According to GGA-PBE, ordered HfSn0.5Si0.5O4 [I-4m2] has a cell volume per atom of 12.1 Å³/atom.
At the GGA-PBEsol level, InScAl2O6 [Cm] shows a cell volume per atom of 10.8 Å³/atom.
At the DFT-LDA level, RbCdCl3 [P63mc] shows a cell volume per atom of 26.5 Å³/atom. Experimentally, RbCdCl3 (Pnma) has a volume of 26.90 Å³/atom (diffraction).
According to PET-OMat-S (machine-learned potential), Cs2CuInBr6 [I4/mmm] has a cell volume per atom of 35.2 Å³/atom.
According to GGA-PBE, chromium vanadate-III has a cell volume per atom of 11.9 Å³/atom. Measurements on CrVO4 (Cmcm) find a volume of 11.38 Å³/atom (diffraction).
At the GGA-PBEsol level, ordered ScAl0.5Ga0.5Sb2 [P3m1] shows a cell volume per atom of 32.0 Å³/atom.
At the rev-vdW-DF2 level, ordered GeS0.125Se0.875 [Pm] (+1.2% uniaxial strain along [010]) shows a cell volume per atom of 23.3 Å³/atom.
At the PET-OMAD-S (machine-learned potential) level, In2BSb3 [I-4m2] shows a cell volume per atom of 28.2 Å³/atom.